First-principles data

Compound	Space group	System	Method	Average volume per atom [Å³ per atom]	expt.
Ti2MoPd	P4/mmm	-	revTPSS	15.4	-
NiPt3Si8	Pm-3m	-	PET-OMAD-S (machine-learned potential)	15.2	-
AuPt₄U	F4̄3m	-	PBEsol	17.2	-
V₂Hf₄Ge₅	Ibam	-	r²SCAN	16.8	-
dicobalt germanide	P6̄2m	-	MACE-MPA-0 (machine-learned potential)	11.7	-
SnNbS₂Se₂	C2/m	-	HSE06+D3(BJ)	21.9	-
FeCsI₂Br	C2/m	parallel spin configuration	PBEsol+U	40.2	-
Cs2CdGeO4	I-4	-	r²SCAN	19.7	-
Pd₂CaSiP	I4mm	+0.5% uniaxial deformation along [100]	PET-OMat-S (machine-learned potential)	17.3	-
LaCuO3	Ama2	-	PBEsol	13.6	LaCuO3 (P4/mmm): volume 11.59 Å³/atom (diffraction)
TaV₈	I4/mmm	-	r²SCAN	13.9	-
RuBa₃O₆	C2/m	-	r²SCAN	16.7	-